Computed values

1. Al2O3 (C2/c), (110) surface, 9.3 Å film: sX-LDA theoretical energy band gap 5.19 eV [experimental value: bulk Al2O3 (R-3c): band gap 8.8 eV]
2. TaNbW2 (P4/mmm, tetragonal), (110) face, 6.8 Å thick layer: HSEsol+SOC theoretical energy band gap 0.00 eV
3. Co2PtNi2, (001) film, about 8 Å thick ({110} on the underlying tetragonal axes), with Fe for the outermost Co: HISS theoretical energy band gap 0.00 eV
4. MgRh5Zn4 (P4/mmm, tetragonal), (110) face, 4.2 Å thick layer: PBEsol theoretical energy band gap 0.00 eV
5. BeCd2ZnS4 (R3m, rhombohedral), (11-20) face, 5.8 Å thick layer: vdW-DF2 theoretical energy band gap 1.94 eV
6. HfZrRuCo (F-43m, cubic), (110) face, 9.0 Å thick layer: PBEsol theoretical energy band gap 0.00 eV
7. Ti3MoCo2, (101) thin film, parent-cubic {310} orientation, thickness of about 9 Å, with replacement of the outermost cobalt by ruthenium: PBEsol theoretical energy band gap 0.00 eV
8. MgIn3Sn2, (010) thin film, ≈14-Å-thick layer with the outermost Sn substituted by Ge, indices in the ordered crystal's lattice basis: TM theoretical energy band gap 0.00 eV
9. Ta3WMo2 (P4/mmm, tetragonal): HISS theoretical energy band gap 0.00 eV
10. Hf3Zr2S8Te2 (Cm, monoclinic), free-standing 2D crystal, 1 layer thick: HSE12 theoretical energy band gap 0.82 eV
11. Zr2TiVC4 (R3m, rhombohedral), (11-20) face, 6.3 Å thick layer: HSE06 theoretical energy band gap 0.00 eV
12. RaSr2Cd6As6 (P-31m): SCAN0 theoretical energy band gap 1.65 eV
13. TiVO4 (Pmma, orthorhombic), (110) face, 5.3 Å thick layer: PBEsol theoretical energy band gap 0.00 eV
14. Ca2Pd6Si (R-3m), (0001) surface, 15.1 Å film: HSE06 theoretical energy band gap 0.00 eV
15. SrO3 (Aea2, orthorhombic): PBEsol theoretical energy band gap 2.28 eV
16. TiAg2Ga (P4/mmm, tetragonal): HSE06 theoretical energy band gap 0.00 eV